[r2SCAN] InNaK₂Br₄ [No. 10]: calculated band gap = 3.3 eV
[MACE-MPA-0 (machine-learned potential)] Ga₂Ir₂La [No. 139]: shear modulus (VRH average) = 46.15 GPa, polycrystalline Young's modulus (Hill) = 121.0 GPa, elastic stiffness c11 = 163.6 GPa, elastic stiffness c12 = 75.71 GPa, elastic stiffness c13 = 79.25 GPa, elastic stiffness c33 = 160.8 GPa
[PET-OMat-S (machine-learned potential)] ordered Hf₀.₅Ti₀.₅Al₃ [No. 187]: bulk modulus = 100 GPa
[r2SCAN+rVV10] ZrAg₃NaSe₄ [No. 215]: direction-averaged hole mass mh (harmonic mean) = 0.639 m₀
[mBEEF] BaSrZnP2 [Cmc21] (remark: doubtful: it includes the strain energy of another functional's geometry): enthalpy of formation = -1.1 eV per atom
[r2SCAN] Ga₅Zr₃ [No. 47]: calculated band gap = 0.0 eV
[r2SCAN] ordered Zn₀.₂₅Cd₀.₇₅P₂ [No. 1]: low-frequency dielectric constant = 10
[LDA] fluorite-type CuAl₂: enthalpy of formation = -0.2 eV per atom [experiment: CuAl2 (θ, I4/mcm): formation enthalpy -40.2 kJ/mol]
[PBEsol] TaInO₄ [No. 30]: lowest Γ-point phonon frequency excluding acoustic modes (imaginary reported as negative) = 112.8 cm⁻¹, direction-averaged lattice contribution to the thermal conductivity at 300 K = 9.125 W/(m·K), lattice thermal conductivity (κxx + κyy + κzz)/3 at 300 K with one isotope per element = 9.130 W/(m·K)
[PBEsol] gamma-TeO2 [P212121] (remark: without LO-TO splitting): highest optical phonon frequency at Γ = 776 cm⁻¹ [experiment: TeO2 (alpha-TeO2 tetragonal, P41212): highest zone-centre phonon 784 cm⁻¹ (single crystal, polarized Raman)]
[LDA] ScCsSSe [No. 160]: volume = 26 Å^3/atom
[PBEsol] MgTe [No. 160]: volume = 33 Å^3/atom [experiment: MgTe (P63mc): volume 33.00 Å³/atom (diffraction)]